Simulation summary

Mg3Zn3S2Se2Te2 [C2] by MACE-MPA-0 (machine-learned potential) -> bulk modulus B 47 GPa
LaTi2Si2C [P4/mmm, #123] by DFT (LDA) -> lowest zone-center optical phonon frequency (negative if imaginary) 157.1 cm-1
MgK2ZnF6 [Fm-3m] by evGW0@r2SCAN -> computed energy gap 11.1 eV
ordered NiSn1.25Ge0.75 [P-43m, #215] by r2SCAN+SOC -> volume 18 Å3/atom
Ag2Bi2O2SSe [P4mm, #99] by DFT (LDA) -> computed energy gap 0.3 eV
Fe2CuAl3 [P4/mmm, #123], +1.5% uniaxial strain along [110] by DFT-PBEsol -> D(E) averaged from about 0.2 eV below to about 0.2 eV above E_F 0.780 states/eV per atom, spin polarization near E_F -29.41 %, highest spin moment of any atom 0.188 μB, energy difference ΔE with respect to the unstrained lattice 2.256 meV/atom, uniaxial normal stress (compression negative) 4.066 GPa
Rb2CdGeS4 [I-4, #82], on the lattice of K2CdGeS4 by DFT-HSE06 -> computed energy gap 3.5 eV
Cs2LiLuCl6 [Fm-3m, #225] by DFT (LDA) -> enthalpy of formation -2.4 eV per atom
fergusonite LuNbO4, +2% biaxial strain in the (001) plane, other dimensions held by DFT-HSE06 -> computed E_g (direct) 5.407 eV, energy difference ΔE with respect to the unstrained lattice 9.071 meV/atom, average in-plane stress (tensile positive) 5.683 GPa
WRh4 [I4/mmm, #139] by DFT-r2SCAN -> enthalpy of formation -0.1 eV per atom
BiNbO4 [Pbcn] by r2SCAN+D3(BJ) -> lowest zone-center optical phonon frequency (negative if imaginary) -38.00 cm-1, average ε_∞ 5.756, orientationally averaged refractive index in the long-wavelength limit 2.399
Ti2Rh6B [Fm-3m, #225] by DFT-HSE06 -> computed energy gap 0.0 eV
ScZn2SbS5O [P1] by SCAN+rVV10 (remark: doubtful: it includes the strain energy of another functional's geometry) -> E_mix (ref. ScZn2SbO6 and ScZn2SbS6, both R3) 22.34 meV/atom
B1 PbSe by M11 -> computed energy gap 4.8 eV; vs measured: band gap = 0.28 eV (300 K, direct)
CdSnAs2 [P-4m2, #115], -1.2% biaxial strain in the (001) plane by DFT-r2SCAN (remark: without LO-TO splitting) -> highest-frequency Γ mode without LO–TO splitting 230 cm-1
CsLi2Bi [Pmmn, #59] by DFT-r2SCAN (remark: doubtful) -> static ε_r 11
BeCdO2 [I-42d, #122], at 4.5 GPa by DFT-r2SCAN -> lowest zone-center optical phonon frequency (negative if imaginary) 125.7 cm-1, direction-averaged lattice contribution to the thermal conductivity at 300 K 8.927 W/m-K, in-plane (⊥ c) lattice thermal conductivity at 300 K 9.206 W/m-K, c-axis lattice thermal conductivity at 300 K 8.369 W/m-K, direction-averaged lattice contribution to the thermal conductivity at 300 K with every element isotopically pure 9.145 W/m-K
BeZnHgTe3 [Cc] by GLLB-SC -> hole effective mass (harmonic mean over directions) 0.279 m_0
FePt3B2 [Fmm2, #42] by PET-OMat-S (machine-learned potential) -> volume 12 Å3/atom
ScAg5Si [P4/mmm] by DFT-HSE06 -> D(E) averaged from about 0.2 eV below to about 0.2 eV above E_F 0.377 states/eV per atom
Ba2Hg [I4/mmm, #139] by DFT-r2SCAN -> volume 46 Å3/atom; vs measured: volume = 44.66 Å³/atom (diffraction)
HfAu2CuZn2 [C2/m, #12] by r2SCAN+SOC -> computed energy gap 0.0 eV
FeB-type LaSi [Pnma, #62] by OFR2 (remark: doubtful: the cell isn't fully relaxed) -> volume 25 Å3/atom; vs measured: volume = 25.16 Å³/atom (diffraction)
Hf3BN2 [Immm, #71], -2.25% biaxial strain in the (001) plane, other dimensions held by DFT-r2SCAN -> D(E) averaged from about 0.2 eV below to about 0.2 eV above E_F 0.212 states/eV per atom, energy difference ΔE with respect to the unstrained lattice 24.64 meV/atom, average in-plane stress (tensile positive) -14.97 GPa
Cu3Ir4Sn2 [P-3m1, #164], on the lattice of Cu3Ir4Ge2 by MACE-MPA-0 (machine-learned potential) (remark: without LO-TO splitting) -> highest-frequency Γ mode without LO–TO splitting 257 cm-1
GaAl2Sb3 [P3m1, #156], at 8 GPa by GW (G0W0@PBE) -> computed energy gap 1.3 eV
SnBi4Se7 [P-3m1, #164] by r2SCAN+rVV10 -> hole effective mass (harmonic mean over directions) 0.305 m_0
ordered AlP0.25As0.75 [I-42m, #121] by DFT-PBEsol -> average electron effective mass 0.30 m_0
CaInGe [P63/mmc, #194] by DFT-r2SCAN -> (ρλ)_c 16.94 10⁻¹⁶ Ω m²
AuIrO2 [P63/mmc, #194] by DFT-PBEsol -> enthalpy of formation -0.3 eV per atom
TaNi6Zn [P-6m2, #187] by DFT-r2SCAN -> resistivity ρ at 300 K 26 μΩ-cm
ZnPd2Cu [Fm-3m], +0.8% biaxial strain in the (110) plane by DFT-PBEsol (remark: without LO-TO splitting) -> highest-frequency Γ mode without LO–TO splitting 221 cm-1